DFT results

In experiments on InGaS3 (P61), the band gap is 2.73 eV (imaging spectroscopic ellipsometry). With HSE06, we obtain for InGaS3 (space group #169) a calculated band gap of 3.21 eV.
Calculations on Ca2TaTe4 (space group Immm) with r2SCAN yield a calculated band gap of 0.00 eV.
When Li2B4O7 (I41cd) is measured, the optical gap is 7.3 eV (absorption edge). Calculations on Li2B4O7 (space group I41cd) (start: r²SCAN) with GW (G₀W₀@r²SCAN) yield a calculated band gap of 9.42 eV.
Calculations on Zr4VMn6Si (space group #164) with r2SCAN yield a calculated band gap of 0.00 eV.
Calculations on FeCoP (space group #189) with r2SCAN yield a calculated band gap of 0.00 eV.
Calculations on SrMo6Se6 (space group #147) with GW (G₀W₀@HSE06) yield a calculated band gap of 0.38 eV.
Calculations on Mn2PtAl (space group #31) with r2SCAN yield a calculated band gap of 0.00 eV.
With HSE06, we obtain for Be2Al6O11 (space group P-1) a calculated band gap of 7.94 eV.
With r²SCANh, we obtain for FeVO3 (space group R3c) a calculated band gap of 1.60 eV.
With r²SCAN+rVV10, we obtain for Cr2NbN2 (space group C2/m) a calculated band gap of 0.00 eV.
Calculations on ZnCoB2O5 (space group #15) with r²SCAN+U yield a calculated band gap of 3.76 eV.
With r²SCAN+rVV10, we obtain for Bi2ZrO5 (space group #1) a calculated band gap of 1.81 eV.
Calculations on CaScAlSiO6 (space group #14) with r2SCAN yield a calculated band gap of 5.56 eV.
Calculations on LaYb2N3 (space group #166) with r2SCAN yield a calculated band gap of 0.00 eV.
Calculations on C2OF6 (space group #5) with HSE06 yield a calculated band gap of 10.90 eV.
With r²SCAN+U, we obtain for Li2Al2CrO5 (space group #12) a calculated band gap of 1.46 eV.
Calculations on YSbO3 (space group #62) with r2SCAN yield a calculated band gap of 2.78 eV.
Experiment gives TlInTe2 (I4/mcm) a band gap of 0.86 eV (indirect). With evGW0, we obtain for TlSe-type thallium indium ditelluride a calculated band gap of 1.26 eV.
Calculations on K3Ti3N5 (space group #36) (start: r²SCAN) with GW (G₀W₀@r²SCAN) yield a calculated band gap of 3.19 eV.
With HSE06, we obtain for TmScS3 (space group #62) (remark: 4f levels left out) a calculated band gap of 2.69 eV.
With HSE06, we obtain for MgZnBe4N4 (space group R3m) a calculated band gap of 3.31 eV.
With HSE06, we obtain for B5C2 (space group Cc) a calculated band gap of 3.07 eV.
Calculations on Li5MgSbTe2 (space group #156) with HSE06 yield a calculated band gap of 2.10 eV.
Experimentally, CuFeO2 (R-3m) has a band gap of 1.5 eV (p-type). With HSE06, we obtain for cuprous ferrite (space group #119) a calculated band gap of 2.46 eV.